SrPtSb (space group #194) was studied in DFT-PBEsol (remark: doubtful), where its ρ<sub>ph</sub>(300 K) in the ab plane equals 40.74 μΩ-cm, its ρ<sub>c</sub> (phonon-limited, 300 K) equals 234.8 μΩ-cm and its EPC constant λ equals 0.857.
RbSbO<sub>2</sub> (space group #15) was studied in r2SCAN+D4, where its E<sub>f</sub> equals -1.65 eV atom⁻¹.
Al3AsSb2 (space group I-4m2) (+1.5% uniaxial strain along [001]) was studied in DFT-r2SCAN, where its lowest zone-center optical phonon frequency (negative if imaginary) equals 67.39 1/cm, its mean κ<sub>lat</sub> (T = 300 K) equals 42.20 W/mK, its lattice contribution to the thermal conductivity normal to the c axis at 300 K equals 46.37 W/mK and its Tr(κ<sub>L</sub>)/3 at 300 K with zero isotopic mass variance equals 43.63 W/mK.
Within RPA@r2SCAN, CaF2 (space group Fm-3m) (started as Immm) is found to have a relative energy (fluorite-type polymorph taken as zero) of -1.380 meV/atom.
Within PBEsol+D3, Zn<sub>2</sub>SnGeAs<sub>4</sub> (space group #82) (remark: doubtful: the gap is so narrow that the bands may be crossed or inverted) is found to have a calculated energy band gap of 0.03 eV.
Within DFT-HSE06, PbGe4Si (space group P3m1) is found to have a density of states N(E) averaged over approximately E<sub>F</sub> ± 0.2 eV of 0.051 states/eV per atom.
Within B1WC, AlBN<sub>2</sub> (space group #160) (at a pressure of 4.5 GPa) is found to have a calculated direct band gap of 5.286 eV.
Within DFT-HSE06, Ba<sub>2</sub>PbO<sub>4</sub> (space group #55) is found to have a cell volume per atom of 17.7 A^3/atom. In the lab, Ba2PbO4 (I4/mmm) shows a volume of 17.53 Å³/atom (diffraction).
MgCd4Se2Te3 (space group R3m) was studied in PET-OMat-S (machine-learned potential), where its cell volume per atom equals 33.3 A^3/atom.
CaGaN (space group #129) was studied in optB88-vdW, where its density of states N(E) averaged over approximately E<sub>F</sub> ± 0.2 eV equals 0.144 states/eV per atom.
Rb<sub>4</sub>I<sub>3</sub>BrF<sub>4</sub> (space group #38) (+1.5% [001] uniaxial strain, lateral dimensions fixed) was studied in DFT-r2SCAN (remark: without LO-TO splitting), where its top zone-centre optical mode equals 254 1/cm.
FrRbK<sub>2</sub>OI<sub>2</sub> (space group #107) was studied in PET-MAD-S 1.6 (machine-learned potential), where its cell volume per atom equals 40.5 A^3/atom.
Al<sub>3</sub>InN<sub>2</sub>PAs (space group #1) was studied in DFT-PBEsol, where its cell volume per atom equals 16.2 A^3/atom.
BaZnO<sub>2</sub> (space group #63) (biaxial ε<sub>∥</sub> = +2%, (010) plane) was studied in PET-OMAD-S+D3(BJ) (machine-learned potential), where its cell volume per atom equals 15.2 A^3/atom. In experiments on unstrained BaZnO2 (P3121), the volume is 17.00 Å³/atom (diffraction).
Within DFT-HSE06, TaNi<sub>4</sub> (space group #87) is found to have a density of states N(E) averaged over approximately E<sub>F</sub> ± 0.2 eV of 0.619 states/eV per atom, a Hill-averaged shear modulus G<sub>H</sub> of 79.39 GPa, a VRH-averaged elastic modulus E of 213.7 GPa, a single-crystal elastic constant C11 of 318.8 GPa, a single-crystal elastic constant C12 of 167.8 GPa and a single-crystal elastic constant C13 of 201.1 GPa.
Within DFT-HSE06, ZnPbHgSnS<sub>4</sub> (space group #25) (remark: doubtful: the gap is so narrow that the bands may be inverted) is found to have an average electron effective mass of 0.23 mₑ.